{"compound": "Zn₅Hg₂S₆Te", "space_group": "R3m, #160", "method": "PBE+D3", "computed bandgap energy [eV]": 0.0}
{"compound": "FeNi", "space_group": "R3̄m, #166", "system": "+1.6% biaxial strain in the (0001) plane, other dimensions held", "method": "EAM (force field)", "strain energy [meV atom⁻¹]": 7.339, "average in-plane stress (tensile positive) [GPa]": 6.400}
{"compound": "NiCO₃", "space_group": "R3̄c, #167", "method": "LDA+U", "largest atomic spin magnetic moment [μB]": 1.712, "measured": "ordered moment 1.9 μB (for Ni, at 4.5 K, by neutron diffraction, on a powder)"}
{"compound": "ordered NiGe₀.₅Si₀.₅", "space_group": "Pmc2₁, #26", "system": "+3% uniaxial strain along [001]", "method": "GGA-PBE", "remark": "doubtful", "strain energy [meV atom⁻¹]": 5.837}